Simulation summary

At the WC level, zinc-blende AlP [F-43m] (+1.6% biaxial strain in the (110) plane, other dimensions held) (remark: without LO-TO splitting) shows a top optical phonon of 420 cm-1. As measured, unstrained AlP (F-43m) has a zone-centre TO phonon of 54.6 meV (300 K).
At the DFT-PBEsol level, CoTa$_2$ [No. 140] (remark: without LO-TO splitting) shows a top optical phonon of 332 cm-1.
At the DFT-PBEsol level, SrZn2N2 [P-3m1] (remark: without LO-TO splitting) shows a top optical phonon of 459 cm-1.
At the PET-OMAD-S (machine-learned potential) level, BiNaSe$_2$ [No. 166] (remark: without LO-TO splitting) shows a top optical phonon of 164 cm-1.
According to DFT-r2SCAN, gamma-TiAl [P4/mmm] (+1.5% biaxial strain in the (001) plane) (remark: without LO-TO splitting) has a top optical phonon of 309 cm-1.
At the AM05 level, Li2CGe [P63/mmc] (remark: without LO-TO splitting) shows a top optical phonon of 601 cm-1.
According to PET-OMAD-S (machine-learned potential), KMgCl3 [Pm-3m] (remark: without LO-TO splitting) has a top optical phonon of 292 cm-1.
According to DFT-PBEsol, wurtzite silicon carbide (biaxial ε$_∥$ = +0.8%, (0001) plane) (remark: without LO-TO splitting) has a top optical phonon of 819 cm-1. Measurements on unstrained SiC (3-layer polytype, F-43m) find a highest zone-centre phonon of 795 cm⁻¹ (Raman).
At the MACE-MPA-0 (machine-learned potential) level, SnCuNi [No. 107] (remark: without LO-TO splitting) shows a top optical phonon of 206 cm-1.
At the DFT (LDA) level, CsCl-type rhodium aluminide (in the RhGa lattice) (remark: without LO-TO splitting) shows a top optical phonon of 274 cm-1.
According to DFT (LDA), Al$_2$NP [No. 115] (remark: without LO-TO splitting) has a top optical phonon of 546 cm-1.
At the DFT-PBEsol level, CsCl-type CsBr [Pm-3m] (remark: without LO-TO splitting) shows a top optical phonon of 69 cm-1. When CsBr (Pm-3m) is measured, the highest zone-centre phonon is 76.39 cm⁻¹ (measured phonon dispersion).
At the DFT-PBEsol level, beta-PbLi (remark: without LO-TO splitting) shows a top optical phonon of 258 cm-1.
At the MACE-MPA-0 (machine-learned potential) level, Al$_5$RuTi$_2$ [No. 123] (remark: without LO-TO splitting) shows a top optical phonon of 328 cm-1.
At the PET-OMat-S (machine-learned potential) level, alpha-Sn [Fd-3m] (at 2 GPa) (remark: without LO-TO splitting) shows a top optical phonon of 191 cm-1. In the lab, Sn (diamond cubic (alpha-Sn), Fd-3m) shows a highest zone-centre phonon of 198 cm⁻¹ (film, 300 K, Raman spectroscopy).
At the DFT-PBEsol level, anatase-type zirconium oxide [No. 141] (remark: without LO-TO splitting) shows a top optical phonon of 616 cm-1. As measured, ZrO2 (monoclinic, P21/c) has a highest zone-centre phonon of 753 cm⁻¹ (powder, Raman spectroscopy).
At the DFT-r2SCAN level, CaC2-type barium peroxide (biaxial ε$_∥$ = -1.2%, (001) plane) (remark: without LO-TO splitting) shows a top optical phonon of 907 cm-1. As measured, unstrained BaO2 (I4/mmm) has a highest zone-centre phonon of 843 cm⁻¹ (powder, Raman).
According to DFT (LDA), CuSc [No. 221] (in the YCu lattice) (remark: without LO-TO splitting) has a top optical phonon of 123 cm-1.
According to PET-OMAD-S (machine-learned potential), PtK$_2$C$_2$ [No. 164] (remark: without LO-TO splitting) has a top optical phonon of 1790 cm-1. In the lab, PtK2C2 (P-3m1) shows a highest zone-centre phonon of 1840 cm⁻¹ (powder, Raman).
At the EAM (force field) level, Mo$_3$Ag [No. 123] (remark: doubtful: it relaxed to a cell whose proportions differ from the given one's by over 8%; without LO-TO splitting) shows a top optical phonon of 213 cm-1.
At the RPBE level, B2 CoAl [Pm-3m] (remark: without LO-TO splitting) shows a top optical phonon of 320 cm-1.
According to PET-MAD-S 1.6 (machine-learned potential), Cu2PdH2 [I4/mmm] (remark: without LO-TO splitting) has a top optical phonon of 1269 cm-1.
At the DFT-PBEsol level, CuAu-ordered Ga$_{0.5}$Al$_{0.5}$As (remark: without LO-TO splitting) shows a top optical phonon of 367 cm-1.
According to DFT-PBEsol, wurtzite gallium(III) nitride [No. 186] (remark: without LO-TO splitting) has a top optical phonon of 677 cm-1. When it is measured, the highest zone-centre phonon is 692 cm⁻¹ (300 K, inelastic x-ray scattering).
According to DFT-PBEsol, MoSiC$_2$ [No. 115] (remark: without LO-TO splitting) has a top optical phonon of 775 cm-1.
According to DFT-PBEsol, AgLiGe [No. 194] (remark: without LO-TO splitting) has a top optical phonon of 360 cm-1.
According to AM05, NbMo [Pm-3m] (remark: without LO-TO splitting) has a top optical phonon of 260 cm-1.
According to DFT-PBEsol, half-Heusler titanium nickel tin (remark: without LO-TO splitting) has a top optical phonon of 254 cm-1. Experimentally, it has a highest zone-centre phonon of 255 cm⁻¹ (Raman spectroscopy).
At the DFT-PBEsol level, ordered Mg$_{0.5}$Hg$_{0.5}$S [No. 115] (biaxial ε$_∥$ = +1%, (001) plane) (remark: without LO-TO splitting) shows a top optical phonon of 346 cm-1.
According to DFT-PBE, WGe$_2$Ru [No. 225] (remark: without LO-TO splitting) has a top optical phonon of 201 cm-1.
At the PET-OMAD-S (machine-learned potential) level, ordered Cd$_{0.5}$Mg$_{0.5}$Te [No. 160] (remark: without LO-TO splitting) shows a top optical phonon of 245 cm-1.
According to DFT-PBEsol, fluorite-type nickel disilicide (remark: without LO-TO splitting) has a top optical phonon of 331 cm-1.